Calculated properties

Crystal & Space group & System & Theory & Remark & Result & experimental value \\
\hline
hexagonal ZrS & P6$_3$/mmc & (10-11) facet & r2SCAN+rVV10 & - & specific surface energy 1.59 J m-2 & - \\
Na2CuO2 & Immm & neutral O vacancy & DFT (r2SCAN) & - & M$_{tot}$(with vacancy) − M$_{tot}$(pristine) 2 μB & - \\
Ca4ZrTi3Ge4O20 & P-1 & Sb on Ti's site & the study of a defect in HSE06 (with r2SCAN's lattice and size correction) & - & depth of the defect donor level from the conduction band edge (HSE06 hybrid functional) 0.62 eV; acceptor transition level of the defect above the valence band maximum (HSE06) 4.53 eV; HSE06 ionization energy of the deepest defect level, measured from the nearer band edge 0.62 eV & - \\
tetragonal Fe$_4$Ni$_5$ & I4/mmm & - & DFT (r2SCAN) & - & V/N 11.1 Å³ per atom & - \\
orthorhombic NbW & Cmmm & - & RPBE & +1.09 eV on another face & RPBE-calculated carbon adsorption energy ΔE_C* 0.82 eV & - \\
La3ScO6 & R-3 & no spin & DFT (r2SCAN) & - & calculated E$_g$^dir 4.52 eV & - \\
NdNiAl4 & Cmcm & (010) surface & DFT (r2SCAN) & on (010), S next to Nd, H to Al and Nd & E$_{FS}$(H$_2$S dissociation, adjacent fragments, r²SCAN) -1.71 eV & - \\
orthorhombic CuSbS$_2$ & Pnma & - & hybrid DFT (HSE06) & - & V/N 23.4 Å³ per atom & volume 20.70 Å³/atom (diffraction) \\
trigonal Ba$_3$Fe$_3$NbSi$_2$O$_{14}$ & P321 & - & r2SCAN+U & - & bulk modulus 91 GPa & - \\
rhombohedral Y$_2$Co$_3$Si & R-3m & - & DFT (r2SCAN) & - & V/N 15.6 Å³ per atom & - \\
rhombohedral Mn$_3$CrSe$_6$ & R-3 & - & a learned potential, on slabs that it relaxed and DFT didn't & - & Wulff-averaged surface energy from slabs optimized by a machine learning interatomic potential without DFT relaxation 0.60 J m-2; area fraction of the dominant facet family in the Wulff shape (MLIP-relaxed slabs, no DFT relaxation) 43 %; flatness of the Wulff polyhedron based on surface slabs relaxed only with a machine-learned force field 1; elongation of the equilibrium crystal shape from slabs relaxed with a machine-learned potential rather than DFT 1; Wulff particle sphericity Ψ (surface slabs relaxed by a machine-learning force field, not DFT) 0.93 & - \\
Be15MoO16 & I-43m & no spin & DFT (r2SCAN) & - & density 3.46 g/cm^3; cohesive energy 6.02 eV atom⁻¹ & - \\
orthorhombic LiSi$_3$P$_3$ & Pbam & - & DFT (r2SCAN) & - & donor level depth E$_C$ − E$_D$ (hydrogenic model) 74.9 meV; a$_B$* of a hydrogen-like donor 7.0 Å; effective static dielectric constant seen by a point charge 12.4 & - \\
B2 IrAl & Pm-3m & (210) surface & r2SCAN+rVV10 & - & work function φ 4.66 eV & - \\
triclinic MgNb$_4$O$_{10}$ & P1 & (001) facet & DFT (r2SCAN) & may be polar & specific surface energy 1.25 J m-2 & - \\
tetragonal Ba$_3$SrTi$_4$O$_{12}$ & I4mm & - & r2SCAN+rVV10 & - & energy separation to the next conduction band at the CBM 0.30 eV; smallest energy separation to the next band among states near the valence band maximum 0.10 eV; smallest principal effective mass of holes 1.04 m0; splitting between the spin-up and spin-down valence band maxima 0.00 eV; energy separation to the next band at the valence band maximum 0.18 eV & - \\